Computed values

crystal  space group  system  method  remark  result  experiment
ordered Ga$_{0.6}$Al$_{0.4}$Sb  Imm2  -  r2SCAN  -  volume 29.1 Å³/atom  -
ScNbO$_{4}$  P2$_{1}$/c  -  RS-DDH  -  calculated band gap 3.77 eV  ScNbO4 (monoclinic wolframite-type, P2/c): band gap = 4.8 eV (powder, UV-vis diffuse reflectance)
MgAuZn$_{2}$  P4/mmm  -  r2SCAN  -  density 9.182 g/cm³; mean distance to the nearest neighbour 2.801 Å; lattice constant a 3.961 Å; lattice constant c 4.058 Å; mean distance from the Au site to its 12 nearest neighbours 2.824 Å  -
NaGeP  P6$_{3}$mc  -  PET-OMat-S (machine-learned potential)  -  formation energy -0.30 eV/atom  -
Ba$_{2}$TcH$_{7}$  Cm  under +2.25% shear between [001] and [010]  HSE06  -  calculated smallest direct gap 2.849 eV; energy relative to the unstrained cell 0.212 meV/atom; shear stress 0.212 GPa  -
Hf$_{2}$TaSn  Cmcm  -  HISS  -  density of states within about 0.2 eV of the Fermi level 0.617 states/eV per atom  -
Sr3CoO6  C2/m  -  LDA  -  magnetic moment 0.30 μB/atom  -
Ag$_{3}$InSnBi  R3  -  PBEsol  without LO-TO splitting  highest zone-center phonon 201 cm-1  -
TiO$_{2}$-II  -  (001) biaxial strain, ε = -1.5%  r2SCAN  without LO-TO splitting  highest zone-center phonon 841 cm-1  unstrained TiO2 (rutile, P42/mnm): highest zone-centre phonon = 826 cm⁻¹ (Raman)
ordered Ba$_{0.5}$Ca$_{0.5}$AgP  P$\bar{3}$m1  -  PET-OMAD-S (machine-learned potential)  without LO-TO splitting  highest zone-center phonon 249 cm-1  -
LiLa$_{2}$AuO$_{2}$Te$_{2}$  P$\bar{4}$m2  (001) biaxial strain, ε = -0.75%  r2SCAN+D3(BJ)  without LO-TO splitting  highest zone-center phonon 419 cm-1  -
CoB  Pnma  +1.5% biaxial strain in the (010) plane  MACE-MPA-0 (machine-learned potential)  -  energy relative to the unstrained cell 3.485 meV/atom; mean in-plane stress, positive in tension 4.562 GPa  -